Calculated properties

HgB2TiO6 in R-3 / PBEsol / computed Eg: 2.21 eV
Sr6CN2Te in P4/mmm / HSE06 / computed Eg: 0.64 eV
Bi4AsO4I in C2/m, +1.5% uniaxial strain along [001], other dimensions held / r²SCAN / nearest-neighbor distance averaged over all atoms: 2.421 Å / shortest Bi–neighbor distance in the first coordination shell: 2.191 Å / longest Bi bond length in the first coordination shell: 2.464 Å
ZnCdIn4O8 in F-43m / PBEsol / mean atomic volume: 13.2 Å3/atom
VOF in R-3m / LDA / formation energy: -2.66 eV/atom
ordered Sc0.5In0.5N in P3m1 / PBE0 / computed minimum direct band gap: 3.242 eV
InGaScAlO6 in Cm, P = 5 GPa / mBJ / computed minimum direct band gap: 4.947 eV
alpha-Ti in P63/mmc / rev-vdW-DF2 / mean atomic volume: 17.0 Å3/atom; vs expt.: volume 17.66 Å³/atom (diffraction)
PdNiAgIn2 in P3m1, ε_biax = +1.5% in the (0001) plane, all other strains zero / MACE-MPA-0 (machine-learned potential) / elastic strain energy: 5.138 meV/atom / mean in-plane stress σ∥ (positive = tensile): 2.804 GPa
HfZrSn2O8 in Pmmm / PBE / lowest q = 0 optical phonon frequency ν_opt (minus sign if imaginary): 64.00 cm^-1
Sb4Al2P3As3 in P3m1, P = 2 GPa / PBE+D3(BJ) / mean atomic volume: 25.7 Å3/atom
ZrTiGeSi3 in C2, (001)-plane biaxial strain: -1% / PBE / longest Ti bond length in the first coordination shell: 3.329 Å / perpendicular strain ε⊥ along the (001) normal: 0.315 %
VReS4, nanosheet, +4.5% uniaxial strain along the shortest lattice vector / optB88-vdW / conduction band minimum below the vacuum level: 4.86 eV
YLuO3 in P3m1, (0001)-plane biaxial strain: -2% / r²SCAN (remark: doubtful) / electron effective mass: 0.58 mₑ
BaCu2S2 in I4/mmm, +1% uniaxial strain along [100] / PBEsol / lowest q = 0 optical phonon frequency ν_opt (minus sign if imaginary): 75.68 cm^-1
MgZn7S6Se2 in P3m1, ε_biax = +3% in the (0001) plane, all other strains zero / r2SCAN+rVV10 / mh* (harmonic average over directions): 0.457 mₑ
CaZn2Si2 in P4/nmm / AM05 / mean atomic volume: 17.5 Å3/atom
MnS in R-3m / r2SCAN+rVV10 / maximum local spin moment: 4.265 μB; vs expt.: MnS (Fm-3m): ordered moment 4.54 μB (powder, for Mn, 4.2 K, neutron diffraction)
KGdO2 in R-3m / r²SCAN / lowest q = 0 optical phonon frequency ν_opt (minus sign if imaginary): 99.74 cm^-1
PbTaCSn in R3m / rev-vdW-DF2 / density of states within about 0.2 eV of the Fermi energy: 0.603 states/eV per atom
fcc La / r²SCAN (remark: doubtful) / density of states within about 0.2 eV of the Fermi energy: 1.847 states/eV per atom
Nb2WMoS8 in Cm, uniaxial [001] strain of -4.5% / PBE+D3(BJ) / mean atomic volume: 17.4 Å3/atom
TiNbCuRuAl4 in P-4m2 / PET-OMAD-S (machine-learned potential) / mean atomic volume: 14.8 Å3/atom
IrPt7Ge2Si6 in Pm / r²SCAN / density of states within about 0.4 eV of the Fermi energy: 0.230 states/eV per atom
AgPd2FeO4 in C2/m / PBEsol / computed Eg: 0.00 eV
Zr3SnO8 in Pm-3m / r²SCAN / formation energy: -3.14 eV/atom
AgGaZr2O6 in P4/mmm / MACE-MPA-0 (machine-learned potential) / mean atomic volume: 14.3 Å3/atom
B3PSb2 in P3m1, (0001)-plane biaxial strain: -1% / HSE06+D3(BJ) / computed Eg: 0.95 eV
KNbSe3 in R3m / r²SCAN / lattice parameter a: 7.230 Å / lattice constant c: 9.165 Å / mass density: 4.430 g/cm3 / nearest-neighbor distance averaged over all atoms: 2.631 Å / shortest Nb–neighbor distance in the first coordination shell: 2.384 Å / longest Nb bond length in the first coordination shell: 2.384 Å
Mg2Cu3O5 in I-4m2 / PBEsol / mass density: 4.646 g/cm3 / nearest-neighbor distance averaged over all atoms: 1.943 Å / lattice parameter a: 3.237 Å / lattice constant c: 21.79 Å / mean distance between the copper site and the 4 closest atoms: 1.938 Å
CoAgCu in P3m1, (0001)-plane biaxial strain: -1.5% / PBEsol / mean atomic volume: 12.7 Å3/atom
Li3N in P6/mmm, (0001)-plane biaxial strain: +0.5% / PBEsol / perpendicular strain ε⊥ along the (0001) normal: -0.047 %